Calculated properties

PET-MAD-S 1.6 (machine-learned potential) run on PbZrO₃ in No. 99, (001)-plane biaxial strain: -0.75% finished: mean atomic volume = 14.5 A^3/atom; vs lab value: unstrained PbZrO3 (Pbam): volume = 14.25 Å³/atom (300 K, diffraction)
r²SCAN run on ScTaO4 in Pc, -1% biaxial strain in the (010) plane finished: mean atomic volume = 10.8 A^3/atom
PBEsol+D3(BJ)-ATM run on KBaHfBiO₆ in No. 216, at a pressure of 12 GPa finished: mean atomic volume = 13.2 A^3/atom
r²SCAN run on BaSrHf₂O₆ in No. 123, uniaxial [001] strain of -0.5% finished: mean atomic volume = 14.1 A^3/atom
MACE-MPA-0 (machine-learned potential) run on Al2B2N3As in Amm2 finished: mean atomic volume = 13.3 A^3/atom
PET-MAD-S 1.6+D3(BJ) (machine-learned potential) run on WMo₂S₆ in No. 8, (001)-plane biaxial strain: +1.5% finished: mean atomic volume = 18.3 A^3/atom
Stillinger-Weber (force field) run on HgS in No. 186 finished: mean atomic volume = 25.1 A^3/atom; vs lab value: HgS (F-43m): volume = 25.05 Å³/atom (diffraction)
rVV10 run on InAl2B3N6 in P-6m2 finished: mean atomic volume = 13.6 A^3/atom